Simulation summary

[optB88-vdW] Ca4GeSe5 (I4): computed Eg^dir = 2.263 eV
[HSE06+D3(BJ)] 2H-WS₂, -1% biaxial strain in the (0001) plane: computed Eg^dir = 2.411 eV [measured: unstrained WS2 (P63/mmc): smallest direct gap 1.97 eV (spectroscopic ellipsometry)]
[evGW@r2SCAN] rhombohedral Ga₃BP₄ (No. 160): computed Eg^dir = 1.786 eV
[HSE06] orthorhombic Sr₂PdO₄ (strontium palladium oxide) (No. 65): computed Eg^dir = 2.627 eV